[rev-vdW-DF2] rhombohedral ZnSnSi2O6 (R-3, #148): theoretical energy gap = 2.11 eV
[PET-OMat-S (machine-learned potential)] tetragonal CoNi6Sb (P4/mmm, #123), (110) plane strained biaxially by -0.5%: volume per atom = 11.8 Å3/atom
[r²SCAN+D3(BJ)] PdGeSe4 (P2/m), +1% biaxial strain in the (100) plane: average DOS within approximately ±0.2 eV of the Fermi level = 0.148 states/eV per atom, E_strain = 2.218 meV atom⁻¹, mean biaxial stress (tension positive) = 1.462 GPa
[mBJ] InAl3As3Sb (Amm2): hole conductivity effective mass (directional harmonic mean) = 0.256 m₀
[r²SCAN+D3(BJ)-ATM] C6H4Br2O2Se (Pc), at 1.5 GPa: volume per atom = 12.6 Å3/atom [observed: C6H4Br2O2Se (Pc) at ambient pressure: volume = 13.96 Å³/atom (120 K, diffraction)]
[GGA-PBEsol] LaCuO3 (R-3c), +1% biaxial strain in the (0001) plane, other dimensions held: average DOS within approximately ±0.2 eV of the Fermi level = 0.273 states/eV per atom, E_strain = 2.166 meV atom⁻¹, mean biaxial stress (tension positive) = 3.707 GPa
[HSE06+D3] monoclinic C2H8N2 (P21/c, #14), under 2 GPa pressure: theoretical energy gap = 6.04 eV
[SOGGA11] tetragonal Ta3PdPt2 (P4/mmm, #123): volume per atom = 16.4 Å3/atom
[HSE] orthorhombic MgHg3Se3Te (Amm2, #38): electron effective mass m* = 0.05 m₀
[LDA] tetragonal Ca2Li4Zn3Ga (P-4m2, #115) (remark: doubtful: it includes the strain energy of another functional's geometry): formation energy = -0.09 eV atom⁻¹
[SevenNet-l3i5 (machine-learned potential)] Y2STeH2 (P-3m1): volume per atom = 17.6 Å3/atom
[HSE] orthorhombic Si2CP4 (Aea2, #41), +3.6% [010]/[100] shear strain: average distance from each atom to its closest neighbor = 1.988 Å, minimum first-shell distance around C = 1.625 Å, distance from C to its farthest first-shell neighbor = 1.628 Å
[HSE] chalcopyrite CdSiAs2 (I-42d, #122), [001] axis strained uniaxially by +2%: volume per atom = 24.1 Å3/atom
[PET-MAD-S 1.6 (machine-learned potential)] cubic Ta3Zn (Pm-3n, #223): volume per atom = 16.9 Å3/atom
[GGA-PBEsol] W2Pt2AlCu (P21/m), -2% biaxial strain in the (001) plane: average DOS within approximately ±0.4 eV of the Fermi level = 0.484 states/eV per atom, E_strain = 14.00 meV atom⁻¹, mean biaxial stress (tension positive) = -8.252 GPa
[GGA-PBEsol] BeZn2Se2Te (P3m1), +2.25% biaxial strain in the (10-10) plane: volume per atom = 23.0 Å3/atom
[HSE] orthorhombic Zr6FeIn5 (Immm, #71) (remark: doubtful: it includes the strain energy of another functional's geometry): formation energy = -0.31 eV atom⁻¹
[LDA] cubic Au12Zn3Cu (Im-3m, #229), (001) plane strained biaxially by +2.4% (remark: doubtful: the k-mesh, or the interpolation on it, may be too coarse): average DOS within approximately ±0.4 eV of the Fermi level = 0.327 states/eV per atom
[GGA-PBEsol] orthorhombic Ga4AlAs3Sb2 (Imm2, #44), under 2 GPa pressure: volume per atom = 24.2 Å3/atom
[HSE06+D3] hexagonal RuN3O3Br (P63mc, #186): theoretical energy gap = 2.15 eV
[GGA-PBEsol] orthorhombic Y6AsS4 (Cmcm, #63), in the unit cell of Sc6AsS4: average distance from each atom to its closest neighbor = 2.538 Å, mean radius of the first coordination shell around the yttrium site = 2.599 Å
[BEEF-vdW] cubic LiBa2O6I (Fm-3m, #225): ν_VRH = 0.270, longitudinal wave velocity of the polycrystalline aggregate = 4.736 km/s, transverse elastic wave velocity in the polycrystal = 2.659 km/s, ΘD (elastic) = 363.5 K
[TM] tetragonal Rb3MnO4 (I-42m, #121), in the unit cell of K3MnO4: maximum local spin moment = 1.562 Bohr magnetons
[r²SCAN] cubic CuPo (F-43m, #216): density = 8.201 g/cm³, average distance from each atom to its closest neighbor = 2.617 Å, a-axis lattice constant = 6.043 Å, mean Cu-site bond distance (CN = 4) = 2.617 Å
[MGGAC] monoclinic TiSn3SSe7 (Pm, #6), under biaxial strain of -2.4% in the (001) plane, other dimensions fixed (remark: doubtful: so small a gap may close between the k-points): theoretical energy gap = 0.02 eV
[GGA-PBEsol] Sr4SeTe3 (Cmmm), +2.4% uniaxial strain along [100], other dimensions held (remark: doubtful): electron effective mass m* = 0.35 m₀
[PET-OMat-S (machine-learned potential)] orthorhombic Hf2TaTiO8 (C222, #21): wavenumber of the lowest-lying optical phonon at the Brillouin zone centre (negative if imaginary) = 95.80 cm⁻¹
[r²SCAN] β-Mg2P2O7 (C2/m): electron effective mass m* = 0.47 m₀
[GGA-PBEsol] Sc2SbSe (Pmmn): B0 = 78 GPa
[GGA-PBEsol] monoclinic Cd3Be2STe4 (Cm, #8): electron effective mass m* = 0.14 m₀
[GGA-PBEsol] tetragonal Sc5Pt4Sn (P4/mmm, #123): formation energy = -1.08 eV atom⁻¹
[r²SCAN] rhombohedral KRhF6 (R-3, #148), (10-10) plane strained biaxially by -1%: c lattice constant = 7.128 Å, density = 3.811 g/cm³, average distance from each atom to its closest neighbor = 1.986 Å, minimum first-shell distance around K = 2.789 Å, distance from K to its farthest first-shell neighbor = 2.922 Å, strain perpendicular to the (10-10) plane = 0.755 % [observed: unstrained KRhF6 (R-3): a = 7.406, c = 7.271 Å (single crystal, 158 K, single-crystal XRD)]